How well do first-principles methods describe Mo2NCl7 (P-1)?

Volume: measured: 25.16 Å³/atom (diffraction) | calculated: r2SCAN+U+rVV10 25.72 Å³/atom